{"formula": "Fe3CrO6", "sg": "R3", "xc": "PBEsol", "largest spin moment on one atom [μB]": 3.629}
{"formula": "wurtzite zinc(II) selenide", "sg": "P63mc", "lab value": "volume 22.39 Å³/atom (diffraction)", "xc": "PBE+D4", "volume [Å³ per atom]": 22.7}
{"formula": "Ge2SnMgO4", "sg": "P4mm", "case": "pressurized to 3 GPa", "xc": "LDA", "theoretical band gap [eV]": 1.01}
{"formula": "Al4TeSeS2", "sg": "P3m1", "xc": "PBE+D3(BJ)", "elastic constant C13 [GPa]": 9.58, "elastic constant C33 [GPa]": 35.38, "elastic constant C44 [GPa]": 9.48}
{"formula": "Sc2O3", "sg": "C2/m", "case": "-2.4% uniaxial strain along [001]", "lab value": "unstrained Sc2O3 (Ia-3): band gap 5.9 eV (single crystal)", "xc": "PBEsol", "theoretical band gap [eV]": 3.77}
{"formula": "rock-salt InN", "sg": "Fm-3m", "lab value": "InN (P63mc): Debye temperature 674 K (300 K)", "xc": "r2SCAN", "Poisson's ratio (Hill average)": 0.259, "longitudinal speed of sound in a polycrystal [km/s]": 6.231, "transverse speed of sound in a polycrystal [km/s]": 3.552, "elastic Debye temperature [K]": 504.1}
{"formula": "Ca2AsCl", "sg": "P3m1", "xc": "LDA", "elastic constant C33 [GPa]": 74.24, "elastic constant C44 [GPa]": 3.28, "Poisson's ratio (Hill average)": 0.377}
{"formula": "Cu5Pt", "sg": "R-3m", "xc": "TPSS", "remark": "doubtful: it includes the strain energy of another functional's geometry", "formation energy [eV per atom]": 0.46}
{"formula": "AlGaP2", "sg": "P3m1", "case": "uniaxial strain ∥ [11-20]: +0.75%", "xc": "PBE", "mean electron effective mass [electron masses]": 0.39}
{"formula": "PtNa2O2", "sg": "Immm", "case": "(001) biaxial strain, ε_∥ = +2.4%, ε_⊥ = 0", "xc": "HSE06@PBE", "theoretical smallest direct gap [eV]": 3.327}
{"formula": "SnCu2Ag", "sg": "Amm2", "case": "-0.75% isotropic strain within the (100) plane", "xc": "PW91", "density of states within about 0.2 eV of the Fermi level [states/eV per atom]": 0.258}
{"formula": "MgInAlO4", "sg": "R3m", "case": "at 2 GPa", "xc": "PBEsol", "change in volume [%]": -1.160}
{"formula": "SnMgAs2", "sg": "R3m", "case": "uniaxial strain ∥ [0001]: +3%", "xc": "PBEsol", "energy relative to the unstrained cell [meV/atom]": 4.706, "uniaxial stress, positive in tension [GPa]": 1.730}
{"formula": "Sn2TiS3Se3", "case": "sheet, uniaxial Δa/a_0 = -0.5%, with a the shortest lattice vector", "xc": "SCAN", "remark": "doubtful", "ionization potential [eV]": 6.37}
{"formula": "B2 FeCo", "sg": "Pm-3m", "case": "pressurized to 4.5 GPa", "xc": "PBE", "remark": "without LO-TO splitting", "highest zone-center phonon frequency [cm⁻¹]": 264}
{"formula": "trichromium silicide", "sg": "Fm-3m", "case": "+1% isotropic strain within the (110) plane", "xc": "PBEsol", "density of states within about 0.2 eV of the Fermi level [states/eV per atom]": 0.846, "mean Fermi velocity [10⁵ m/s]": 2.829, "spin polarisation near the Fermi level [%]": -3.55, "largest spin moment on one atom [μB]": 0.740, "energy relative to the unstrained cell [meV/atom]": 2.261, "mean in-plane stress, positive in tension [GPa]": 3.855}